Computed values

With PBEsol, we obtain for PtSi5C5Sn [P3m1] (+0.8% [1-100] uniaxial strain) a mean atomic volume of 12.4 Å³ per atom. With CHGNet 0.3.0 (machine-learned potential), we obtain for Cd3F2Br2Cl2 [Fmmm] (-1% [001] uniaxial strain) an energy relative to the unstrained structure of 0.352 meV/atom and an axial stress under uniaxial loading (tensile positive) of -0.328 GPa. With PBE, we obtain for Al2Ti4CN [P-3m1] (remark: doubtful: it includes the strain energy of another functional's geometry) a ΔEf of -0.96 eV per atom. With PBEsol, we obtain for Ni6PtFe [Pmm2] (+1% (010) biaxial strain) a density of electronic states g(E) within roughly 0.2 eV on either side of the Fermi level of 1.270 states/eV per atom, a near-EF spin polarization of -69.88 %, a highest spin magnetic moment among all atomic sites of 2.881 Bohr magnetons, an energy relative to the unstrained structure of 2.407 meV/atom and an average in-plane stress (σxx + σyy)/2 (tensile > 0) of 3.668 GPa. With PBE+U, we obtain for CrYF7 [P21] a net magnetic moment μ of 0.22 μB/atom. Calculations on 2H-InCuO2 [P63/mmc] (-2% (0001) biaxial strain) with PBEsol yield a lattice strain Δd/d0 of the (0001) planes of 1.290 %. Calculations on TaLiO3 [P4/mbm] with r2SCAN yield a ΔEf of -2.85 eV per atom. Experiment gives TaLiO3 (hexagonal, R3c) a formation enthalpy of -1419.2 kJ/mol (298 K). Calculations on Ag3Co [Pmm2] with PBE yield a net magnetic moment μ of 0.43 μB/atom. With MACE-MPA-0 (machine-learned potential), we obtain for α-WSi2 (-0.8% (001) biaxial strain) (remark: without LO-TO splitting) a highest-frequency Γ mode without LO–TO splitting of 414 1/cm. In experiments on WSi2 (I4/mmm), the highest zone-centre phonon is 450 cm⁻¹ (film, Raman scattering). Calculations on Si7C [P-43m] ((001) in-plane biaxial strain of -4.5%, no out-of-plane cell relaxation) with LDA yield a calculated band gap of 0.00 eV. With PBE, we obtain for TiCuKN2 [P-4m2] (remark: doubtful: it includes the strain energy of another functional's geometry) a ΔEf of -0.59 eV per atom. With PBEsol, we obtain for PdPt2Si [P21/m] a D_calc of 13.82 g cm⁻³, a mean nearest-neighbor separation of 2.458 Å, an a of 5.460 Å, a b-axis length of 3.473 Å, a lattice parameter c of 6.652 Å and a conventional unit-cell parameter β of 91.33 deg. Calculations on AgCoSn [I4/mmm] with PET-OMat-S (machine-learned potential) yield a mean atomic volume of 17.2 Å³ per atom. Calculations on ZnCd2Br6 [P-3m1] with PET-OMAD-S+D3(BJ) (machine-learned potential) yield a ΔEf of -1.05 eV per atom. With GW (G0W0@PBE), we obtain for rhombohedral NbKO3 [R3m] (ε = +1% along [11-20], all other strain components zero) a calculated band gap of 3.91 eV. With GW (G0W0@PBEsol), we obtain for Ga4P3As [Amm2] (external pressure of 1.5 GPa) a calculated direct band gap of 1.936 eV.